Simulation summary

r²SCAN gives hexagonal Tb₂RhAl₃ (space group P6₃/mmc, #194) a density ρ of 7.24 g/cc, an E_compound − E_competing phases of -3 meV per atom and an electronic DOS g(EF) of 0.60 per eV per atom. r²SCAN gives CaCd2Se3 (space group Cc) an incompressibility of 45 GPa. r²SCAN with independent particles and r²SCANh's gap predicts that hexagonal RbPbIO₆ (space group P6₃22, #182) (gap: own, wavelength: 589, thickness: 500) has a polarization anisotropy of the absorption onset of 0.01 eV, an α at λ = 589 nm of 0.00 per μm, a theoretical maximum solar cell efficiency for a film 500 nm thick of 1.0 %, an independent-particle electronic dielectric constant of 3.28 and a reciprocal dispersive power of 20.9. r²SCAN predicts that tetragonal Ti₃O₄ (space group I4/mmm, #139) (wavelength: 633, thickness: 10) has an a* (+ red, − green) of -1, a b* (yellowness/blueness) of 8, a chroma C* of 8, a flat-surface absorptance averaged over the solar spectrum of 19 %, a visible light transmittance of a film 10 nm thick of 59 % and a width of the photon-energy interval showing hyperbolic behaviour of 0.59 eV. r²SCAN gives hexagonal CaZnGe (space group P6₃/mmc, #194) a r2SCAN plasma frequency of 2.64 eV, a line resistivity at 8 nm linewidth and 300 K (square cross-section, r2SCAN) of 92.5 μΩ cm, a ρph(77 K) from Ziman's formula with r2SCAN of 11.58 μΩ cm, a Drude relaxation time at 300 K (r2SCAN) of 11.4 fs, a phonon-limited temperature coefficient of resistivity α (300 K) of 0.352 % per K and a ρ_max/ρ_min over crystal directions in r2SCAN of 1.63. r²SCAN+rVV10 gives tetragonal MgTiIn₂(0 0 1) (space group P4/mmm, #123) a surface energy per unit area of 0.90 J/m2. Boltzmann equation in r²SCAN, with Y's mass set to 175 predicts that cubic Y₂Mn₂O₇ (space group Fd3̄m, #227) (temperature: 300, mass of: Y, mass: 175.0) (remark: without scattering by spins) has an average lattice thermal conductivity at 300 K (BTE, r2SCAN) with the atomic mass of one element changed of 5.60 W/mK, a maximum directional κL at 300 K from the r2SCAN phonon Boltzmann transport equation with one element's mass modified of 5.60 W/mK, a r2SCAN BTE phonon thermal conductivity κph in the direction of poorest heat conduction at 300 K, with one element assigned a different mass of 5.60 W/mK, a ratio of maximum to minimum directional lattice thermal conductivity at 300 K from the Boltzmann transport equation with r2SCAN and an altered atomic mass for one element of 1.00, a r2SCAN BTE isotope-pure κph at T = 300 K, averaged over directions, with one element assigned a different mass of 5.61 W/mK and a r2SCAN phonon thermal conductivity in the a direction at 300 K from Boltzmann transport theory with one element's mass artificially altered of 5.60 W/mK. r²SCAN+rVV10 gives rhombohedral Ca₂Pd₃ (space group R3̄m, #166) an atomic volume of 20.9 Å³/atom. DD-RSH-CAM with spin-orbit coupling predicts that BaSe3 (space group P-421m) has a computed band gap of 2.08 eV. When it is measured, the band gap is 1.6 eV (powder, optical absorption edge). r²SCAN predicts that orthorhombic SrCaGa₄O₈ (space group Imm2, #44) has an atomic volume of 13.5 Å³/atom. Boltzmann equation in r²SCAN predicts that rhombohedral TbBiO₃ (space group R3c, #161) has a fraction of the phonon thermal conductivity carried by interband tunneling at 300 K (r2SCAN BTE) of 10.60 %, a κph anisotropy (most conductive over least conductive direction) at T = 300 K in r2SCAN of 1.09, a r2SCAN phonon thermal conductivity κph in the direction of poorest heat conduction at 300 K of 3.20 W/mK, a mode-averaged phonon linewidth normalized by frequency at 300 K with the r2SCAN meta-GGA of 4.0 % and a directionally averaged lattice thermal conductivity κL at 300 K from the r2SCAN phonon BTE of 3.40 W/mK. r²SCAN+rVV10 gives trigonal (H₃O)₂TiF₆ (space group P321, #150) a density ρ of 2.43 g/cc, an E_compound − E_competing phases of 14 meV per atom and an energy of cohesion of 4.11 eV per atom. r²SCAN gives monoclinic La₂C₂Te (space group C2/c, #15) a Λ at κ_cum/κL = 0.5 (r2SCAN phonon BTE, 300 K) of 15.2 nm and a 4-phonon to total scattering rate ratio for heat-carrying modes (phonon BTE, r2SCAN, 300 K) of 14.0 %. r²SCAN predicts that rhombohedral V₇Mo (space group R3̄m, #166) has a net spin moment of 0.00 μB/atom. r²SCAN+rVV10 predicts that tetragonal Ba₈HfTi₇O₂₄(1 0 1) (space group I4mm, #107) has a surface energy per unit area of 1.54 J/m2. r²SCAN gives δ3-MoN(303̄1) a surface energy per unit area of 2.47 J/m2.